DFT results

r2SCAN meta-GGA run on Lu₂CrO₆ in P2₁2₁2₁ finished: volume per atom = 11.7 Å^3/atom
r2SCAN meta-GGA run on CsPt₄Ge₄ in I4/m finished: volume per atom = 20.6 Å^3/atom
HSE06 hybrid DFT run on beta-Fe₂O₃ finished: volume per atom = 10.3 Å^3/atom [expt.: Fe2O3 (R-3c): volume 10.04 Å³/atom (diffraction)]
r2SCAN meta-GGA run on TaPt₄Zn₃ in P4/mmm finished: volume per atom = 14.7 Å^3/atom
r2SCAN+rVV10 run on Ag₄PbMg₁₃In₂Te₂₀ in P1 finished: volume per atom = 33.1 Å^3/atom
r2SCAN+rVV10 run on Ac₂MgSiN₄ in P2₁/m finished: volume per atom = 14.7 Å^3/atom
r2SCAN meta-GGA run on ZrTiCo₂ in Fm3̄m finished: volume per atom = 15.0 Å^3/atom
r2SCAN+rVV10 run on Cs₂ZnInBi₂ in Ibam finished: volume per atom = 38.0 Å^3/atom
r2SCAN meta-GGA run on CaLa₂Al₃O₉ in P3̄c1 finished: volume per atom = 10.7 Å^3/atom
HSE06 hybrid DFT run on Na₂Ba₃Sr₃Ca₂B₆N₁₂ in R3̄m finished: volume per atom = 16.0 Å^3/atom
HSE06 hybrid DFT run on Zn₂ZrTiN₄ in Pc finished: volume per atom = 12.1 Å^3/atom
r2SCAN+rVV10 run on K₈HC₁₃O(OH)₇ in P1̄ finished: volume per atom = 12.4 Å^3/atom
r2SCAN meta-GGA run on Ca₅Cu₄AuN₅ in P4₂/m finished: volume per atom = 15.6 Å^3/atom
r2SCAN meta-GGA run on Sc₃ZnN in Pm3̄m finished: volume per atom = 16.9 Å^3/atom
r2SCAN+rVV10 run on CuTe2 in P-3m1 finished: volume per atom = 23.2 Å^3/atom
r2SCAN meta-GGA run on Ir2HgAl3 in P4/nmm finished: volume per atom = 15.6 Å^3/atom